(100)-oriented α-tungstic oxide surface (No. 130), 10.7 Å thick by DFT (PBE) => electron affinity 7.18 eV; vs expt.: WO3 (P21/c): electron affinity = 6.4 eV
(100)-oriented orthorhombic SiGe surface (No. 51), H-passivated thin film, t = 9.9 Å by DFT (r2SCAN) (remark: doubtful: it includes the strain energy of another functional's geometry) => surface energy relative to the bulk and H2 molecules 0.231 J/m²
Mn2V2O7 (C2/m) by DFT (LDA) => volume 11.5 Å³ per atom; vs expt.: volume = 12.85 Å³/atom (diffraction)
(11-20)-oriented trigonal VTiHfN3 surface (No. 156), 4.6 Å thick by DFT (PBE) (remark: doubtful) => mean distance to the nearest neighbour 2.025 Å, distance between the film's outermost nuclei 3.142 Å, shortest distance between two atoms 1.924 Å
(11-20)-oriented trigonal AlGaP2 surface (No. 156), 5.8 Å thick by DFT (r2SCAN) => ionization energy 5.98 eV
monoclinic AlIn2N3 (No. 8), Si_{N} defect (site 2 of 6), dopant: Si, 8.33% by DFT (r2SCAN) => lattice constant a 18.08 Å, lattice constant b 3.361 Å, lattice constant c 5.722 Å, mean distance from the doped site to its 4 nearest neighbours 2.384 Å, change in volume per atom 5.556 %
hexagonal WSeTe (No. 186), two-dimensional structure, 3-layer stack by DFT (LDA) => calculated band gap 0.19 eV
Al2PAs (R3m) by SevenNet-l3i5 (machine-learned potential) => volume 22.0 Å³ per atom
monoclinic SnTiHf2S8 (No. 8), two-dimensional structure, 2-layer stack by vdW-DF-cx => calculated smallest direct gap 0.762 eV
(11-20)-oriented trigonal GaInPSb surface (No. 156), 8.4 Å thick by hybrid DFT (HSE06) => calculated band gap 1.72 eV
trigonal TiZrS2Se2 (No. 164), neutral S_{Se} defect, 24-atom simulation cell by DFT (LDA) => density of states within about 0.4 eV of the Fermi level 0.201 states/eV per atom
WPtNi (Imm2) by DFT (PBEsol) => formation energy -0.25 eV per atom
monoclinic In2AlGaZn2O8 (No. 12) by MACE-MPA-0+D3(BJ) (machine-learned potential) => formation energy -2.02 eV per atom
tetragonal Zn2MgO3 (No. 119), Al_{Mg} defect, -2.4% biaxial strain in the (001) plane, 1/5 doping by DFT (PBEsol) => substitution energy -0.45 eV
B2 TiRu (Pm-3m), W substituting for Ti, 12.5% W by DFT (PBE) (remark: doubtful) => density of states within about 0.4 eV of the Fermi level 0.538 states/eV per atom
(100)-oriented monoclinic CuAl2 surface (No. 12), 8.0 Å thick by EAM (force field) => surface energy 1.38 J/m²